Calculated properties

Calculations on AlPd$_{5}$Ta [#123] with MS-B86bl yield a near-Fermi-level density of states (DOS, window half-width ≈ 0.4 eV) of 0.440 states/eV per atom.
With r2SCAN-L, we obtain for Y$_{5}$Si$_{3}$ [#193] a near-Fermi-level density of states (DOS, window half-width ≈ 0.4 eV) of 0.593 states/eV per atom.
With r2SCAN, we obtain for the $\mathrm{Si_{As}}$ defect (5-fold site) in Pd$_{4}$Sr$_{2}$PAs$_{3}$ [#115] (1 of 12 replaced) a near-Fermi-level density of states (DOS, window half-width ≈ 0.4 eV) of 0.455 states/eV per atom.
With HSE06, we obtain for In4GaAlN3As3 [Cm] a near-Fermi-level density of states (DOS, window half-width ≈ 0.4 eV) of 0.104 states/eV per atom.
Calculations on Sb substituting for Se in a sheet of NbWS3Se (1 in 6) with HSE06 yield a near-Fermi-level density of states (DOS, window half-width ≈ 0.4 eV) of 0.286 states/eV per atom.
With PBEsol, we obtain for UCu2Si2 [P4/nmm] a near-Fermi-level density of states (DOS, window half-width ≈ 0.4 eV) of 1.345 states/eV per atom, a spin polarization around the Fermi energy of 70.76 % and a maximum site-projected spin moment of 1.866 μB. Measurements on UCu2Si2 (I4/mmm) find an ordered moment of 2 μB (for U, neutron powder diffraction).
Calculations on the neutral $\mathrm{H_{i}}$ defect in NbSc$_{6}$O$_{12}$ [#148] (38-atom supercell) with r2SCAN yield a near-Fermi-level density of states (DOS, window half-width ≈ 0.4 eV) of 0.487 states/eV per atom.
With vdW-DF-C09, we obtain for the neutral $\mathrm{V_{Mo}}$ defect (site 2 of 2) in RhIrMo$_{2}$ [#25] (32-atom supercell) a near-Fermi-level density of states (DOS, window half-width ≈ 0.4 eV) of 0.849 states/eV per atom.